First-principles data

## A-type Sc2O3
GGA-PBEsol results
remark: without LO-TO splitting
top zone-centre optical mode: 558 1/cm
lab value: Sc2O3 (Ia-3): highest zone-centre phonon 669 cm⁻¹ (powder, Raman)

## Ba5BiSbO2 (space group Cm)
HSE results
theoretical band gap: 1.53 eV

## Ge6S3Se2Te (space group Cm), +2.4% biaxial strain parallel to (001)
GGA-PBEsol results
remark: doubtful: the gap is so narrow that the bands may be inverted
electron effective mass: 0.13 m_0

## Fe2AlB2 MAB phase
TM results
magnetic moment per atom: 0.53 μB per atom
lab value: saturation moment per atom 0.5 μB (orthorhombic AlFe2B2 type, powder, SQUID magnetometry)

## C5H11NO2 (space group P21/c)
optB88-vdW results
electron effective mass: 4.72 m_0

## BaMn2As2O (space group P4/mmm), spins parallel
GGA-PBEsol results
volume per atom: 17.5 Å³ per atom

## Ti2Fe3Co2 (space group Cm)
MACE-MPA-0 (machine-learned potential) results
volume per atom: 12.7 Å³ per atom

## Cs2SiF6 (space group Fm-3m)
r²SCAN results
crystallographic density Dx: 3.888 g cm⁻³
average nearest-neighbor distance ⟨dNN⟩: 2.031 Å
cell parameter a: 8.865 Å
⟨d⟩ from the Si site to its 6 NNs: 1.704 Å
lab value: a = 8.89 Å (K2PtCl6 type (J1_1))

## CuCo3Al2 (space group P4/mmm)
HISS results
near-Fermi-level density of states (DOS, window half-width ≈ 0.2 eV): 0.208 states/eV per atom
spin polarisation in the vicinity of the Fermi level: -14.80 %
maximum site-projected spin moment: 1.778 Bohr magnetons

## Co4Pd3Mn2 (space group C2/m)
GGA-PBEsol results
⟨d⟩ from the Mn site to its 12 NNs: 2.614 Å

## Mo3SiC (space group Cmcm)
r²SCAN-L results
remark: doubtful: it includes the strain energy of another functional's geometry
formation energy: -0.18 eV atom⁻¹

## InGe3O6H3 (space group R3m)
GGA-PBEsol results
theoretical smallest valence-to-conduction band gap at the same k-point: 2.387 eV